{"compound": "Cu2CdSiTeS3", "space_group": "Cm", "method": "HSE", "computed least direct gap [eV]": 1.83, "computed band gap with spin-orbit coupling [eV]": 1.73}
{"compound": "Ag2MgGeTe4", "space_group": "I-42m", "method": "HSE", "computed least direct gap [eV]": 0.77}
{"compound": "stannite copper cadmium tin sulfide", "space_group": "I-42m", "method": "HSE", "computed least direct gap [eV]": 1.09, "computed band gap with spin-orbit coupling [eV]": 1.08, "experimental value": "band gap = 1.45 eV, band gap = 1.4 eV (tetragonal)"}
{"compound": "Li2PdO2", "space_group": "Immm", "method": "HSE", "computed least direct gap [eV]": 3.73}
{"compound": "smirnite (Bi2O2(TeO3))", "method": "r²SCAN", "computed least direct gap [eV]": 2.72, "experimental value": "band gap = 3.21 eV"}
{"compound": "silver hexafluoroarsenate", "space_group": "R-3", "method": "HSE", "computed least direct gap [eV]": 4.43}
{"compound": "CaTi2SnO6", "space_group": "Pmc21", "method": "HSE", "computed least direct gap [eV]": 2.80, "computed band gap with spin-orbit coupling [eV]": 2.61, "density [g/cm³]": 4.89, "energy above competing phases [meV/atom]": 88}
{"compound": "Nb3Sb5O15", "space_group": "Pnc2", "method": "HSE", "computed least direct gap [eV]": 2.83}
{"compound": "bismuth stannate", "space_group": "Cc", "method": "HSE", "computed least direct gap [eV]": 3.77, "computed band gap with spin-orbit coupling [eV]": 3.35, "experimental value": "Bi2Sn2O7 (phase not stated): optical gap = 2.79 eV (powder, direct-transition Tauc plot, UV-vis diffuse reflectance)"}
{"compound": "delafossite AgInO2", "space_group": "R-3m", "method": "HSE", "computed least direct gap [eV]": 2.52, "experimental value": "smallest direct gap = 3.0 eV (3-layer polytype, powder, diffuse reflectance)"}
{"compound": "Li2C2H2N10·3H2O", "space_group": "P-1", "method": "r2SCAN+D4", "computed least direct gap [eV]": 4.20}
{"compound": "Dy3CoO6", "space_group": "Cmc21", "method": "HSE", "remark": "4f levels left out", "computed least direct gap [eV]": 3.28}